Computed values

## Sb2Te3, atomically thin sheet, -1.5% biaxial strain in its plane
PBE results
remark: without LO-TO splitting
highest zone-center phonon frequency: 175 cm-1

## ordered In0.5Ga0.5Sb in P3m1
PBEsol results
remark: without LO-TO splitting
highest zone-center phonon frequency: 204 cm-1

## zinc-blende ZnS in F-43m, +3% biaxial strain in the (001) plane
BLYP results
remark: without LO-TO splitting
highest zone-center phonon frequency: 228 cm-1
experiment: unstrained ZnS (F-43m): highest zone-centre phonon 277.5 cm⁻¹ (16 K, Raman scattering)

## ordered Ge0.25Si0.75 in P21/m
optB88-vdW results
remark: without LO-TO splitting
highest zone-center phonon frequency: 488 cm-1
experiment: Ge0.25Si0.75 (diamond-type random alloy, Fd-3m): highest zone-centre phonon 502 cm⁻¹ (film, 300 K, Raman scattering)

## PbBrI in P3m1, -0.8% biaxial strain in the (0001) plane
LDA results
remark: without LO-TO splitting
highest zone-center phonon frequency: 135 cm-1

## ordered Mg0.8Zn0.2S in C2/m
PBE results
remark: without LO-TO splitting
highest zone-center phonon frequency: 312 cm-1

## B2 IrAl in Pm-3m
r2SCAN+rVV10 results
remark: without LO-TO splitting
highest zone-center phonon frequency: 300 cm-1

## PbSi5C6 in Cm
GFN1-xTB (tight binding) results
remark: without LO-TO splitting
highest zone-center phonon frequency: 854 cm-1

## AlI3O9 in P63
PBEsol results
remark: without LO-TO splitting
highest zone-center phonon frequency: 797 cm-1

## Ba2ZrHfO6 in Fm-3m
PBE results
remark: without LO-TO splitting
highest zone-center phonon frequency: 780 cm-1

## La2PbSnO6 in R-3
LDA results
remark: without LO-TO splitting
highest zone-center phonon frequency: 595 cm-1

## ordered Sb2S1.5Te1.5 in Immm
PET-OMat-S (machine-learned potential) results
remark: without LO-TO splitting
highest zone-center phonon frequency: 216 cm-1

## Cs2PdCl4 in P4/mmm, on the lattice of Tl2PdCl4
r2SCAN results
remark: without LO-TO splitting
highest zone-center phonon frequency: 322 cm-1

## NiB in P63/mmc, +3% biaxial strain in the (0001) plane, other dimensions held
PET-OMat-S (machine-learned potential) results
remark: without LO-TO splitting
highest zone-center phonon frequency: 1102 cm-1

## ordered CdSe0.5Te0.5 in R3m, +2% biaxial strain in the (0001) plane, other dimensions held
PBE results
remark: without LO-TO splitting
highest zone-center phonon frequency: 156 cm-1

## AgAu3O2 in R-3m, +1.5% biaxial strain in the (0001) plane, other dimensions held
PBEsol results
remark: without LO-TO splitting
highest zone-center phonon frequency: 545 cm-1